DFT results

When pyrite palladium diselenide (+0.75% biaxial strain in the (001) plane) is calculated with PBEsol, the average volume per atom is 19.5 Å³ per atom. As measured, unstrained PdSe2 (Pbca) has a volume of 21.20 Å³/atom (diffraction).
We ran HSE06 on LaMoN<sub>3</sub> (P2<sub>1</sub>/m) and found that its average volume per atom is 16.7 Å³ per atom.
When W<sub>2</sub>SiGe (P2/m) is calculated with r2SCAN, the average volume per atom is 15.0 Å³ per atom.
When ZrNbAs2 (P63mc) is calculated with r2SCAN, the average volume per atom is 19.3 Å³ per atom.
We ran r²SCAN+rVV10 on dizirconium silicide (I4/mcm) and found that its average volume per atom is 19.3 Å³ per atom. Experiment gives Zr2Si (I4/mcm) a volume of 19.39 Å³/atom (diffraction).
When CoRu<sub>3</sub>Pd<sub>4</sub>Si<sub>4</sub> (I-42m) is calculated with r²SCAN+rVV10, the average volume per atom is 14.0 Å³ per atom.
When In3GaN2Sb2 (Cm) is calculated with HSE06, the average volume per atom is 22.1 Å³ per atom.
We ran PET-OMat-S (machine-learned potential) on GaAl6BN8 (P-4m2) and found that its average volume per atom is 10.1 Å³ per atom.
When MgH<sub>4</sub>O<sub>2</sub>Br<sub>2</sub> (C2/m) is calculated with PBEsol, the average volume per atom is 15.6 Å³ per atom.
We ran r2SCAN on Co4Ni4AsP3 (I4mm) (at 10 GPa) and found that its average volume per atom is 10.8 Å³ per atom.
When AgPtCu (P4/nmm) is calculated with optB88-vdW, the average volume per atom is 15.0 Å³ per atom.
When MgIn<sub>2</sub>SeS<sub>3</sub> (P1) is calculated with r2SCAN, the average volume per atom is 26.4 Å³ per atom.
We ran MACE-MPA-0 (machine-learned potential) on LaBiAl<sub>2</sub>O<sub>6</sub> (R3) (+1% biaxial strain in the (0001) plane) and found that its average volume per atom is 11.5 Å³ per atom.
We ran SG4 on TaNb<sub>2</sub>AsP<sub>2</sub> (Imm2) and found that its average volume per atom is 16.0 Å³ per atom.
We ran HSE06+D3(BJ) on SnS2 (R-3m) (+3% uniaxial strain along [1-100]) and found that its average volume per atom is 22.1 Å³ per atom.
We ran OFR2 on Mg<sub>4</sub>Te<sub>3</sub>Se (Pmm2) and found that its average volume per atom is 30.9 Å³ per atom.
We ran r²SCAN+D3(BJ)-ATM on Cd<sub>3</sub>MgS<sub>2</sub>Se<sub>2</sub> (R3m) and found that its average volume per atom is 26.1 Å³ per atom.
We ran PBEsol on V<sub>2</sub>Mn<sub>3</sub> (Fmmm) and found that its average volume per atom is 11.2 Å³ per atom.
When TiNb<sub>4</sub> (Fmmm) is calculated with r2SCAN, the average volume per atom is 17.8 Å³ per atom.
When PrOF (P4/nmm) is calculated with MACE-MPA-0 (machine-learned potential), the average volume per atom is 13.8 Å³ per atom.
We ran PET-OMat-S (machine-learned potential) on PdNiSn<sub>4</sub> (P4/mmm) and found that its average volume per atom is 22.2 Å³ per atom.
We ran AM05 on alpha-titanium (P6<sub>3</sub>/mmc) (-1.2% biaxial strain in the (10-10) plane) and found that its average volume per atom is 16.5 Å³ per atom. In the lab, unstrained Ti (P63/mmc) shows a volume of 17.64 Å³/atom (diffraction).
When β-mercury sulfide (F-43m) is calculated with PET-OMat-S (machine-learned potential), the average volume per atom is 27.0 Å³ per atom. Experiment gives it a volume of 25.05 Å³/atom (diffraction).
When SrCr<sub>2</sub>C<sub>2</sub> (I4/mmm) (-0.5% biaxial strain in the (001) plane) is calculated with r2SCAN, the average volume per atom is 14.5 Å³ per atom.
We ran BEEF-vdW on Mg4IrCu (I422) and found that its average volume per atom is 18.6 Å³ per atom.
We ran AM05 on Sc2ZnIn (Fm-3m) and found that its average volume per atom is 20.0 Å³ per atom.
We ran HSE06+D3 on Bi4P2S3 (P-3m1) and found that its average volume per atom is 25.4 Å³ per atom.
When LiCaYF<sub>6</sub> (P3) is calculated with HISS, the average volume per atom is 11.4 Å³ per atom.
We ran HSE06 on Rh<sub>5</sub>Cd (P4/mmm) and found that its average volume per atom is 14.4 Å³ per atom.
We ran vdW-DF-C09 on CaLaIrCu (P3m1) and found that its average volume per atom is 23.4 Å³ per atom.
When K<sub>6</sub>H<sub>4</sub>IBr (C2/m) is calculated with HSE06, the average volume per atom is 29.1 Å³ per atom.
When VMoF<sub>6</sub> (R-3) (+1.5% uniaxial strain along [11-20]) is calculated with PBEsol, the average volume per atom is 13.5 Å³ per atom.